DFT results

chalcopyrite AgGaS2 (I-42d), started as I-42d
functional: PW91
calculated minimum vertical band gap: 0.871 eV
observed: band gap 2.64 eV (300 K, direct, absorption)

cubic strontium zirconium oxide (Pm-3m)
functional: GW (G0W0@LDA)
calculated minimum vertical band gap: 5.472 eV

Ca2 Hf1 O6 Sn1 (Fm-3m), under an applied pressure of 4.5 GPa
functional: DFT (PBE)
calculated minimum vertical band gap: 3.783 eV

As1 Ca1 Cd1 I1 (Pmm2), lattice parameters set to CaMgAsI values
functional: TASK
calculated minimum vertical band gap: 2.530 eV

Ca2 Ge1 N4 Ti1 (I-4), under biaxial strain of -3% in the (001) plane, other dimensions fixed
functional: DFT (PBE)
calculated minimum vertical band gap: 2.956 eV

rutile germanium oxide (P42/mnm), under an applied pressure of 10 GPa
functional: r2SCAN+D3(BJ)-ATM
calculated minimum vertical band gap: 3.066 eV
observed: GeO2 (rutile, P42/mnm) at ambient pressure: band gap 4.68 eV

Mo1 Se4 W1, free-standing 2D crystal, biaxially strained in plane by +2%
functional: HSE06 hybrid DFT
calculated minimum vertical band gap: 1.741 eV

Ga1 In3 P4 (P-43m)
functional: HSE06@PBE
calculated minimum vertical band gap: 1.557 eV
observed: In0.75Ga0.25P (P63mc): band gap 1.6 eV (nanostructure, 10 K, photoluminescence assigned to band-to-band emission)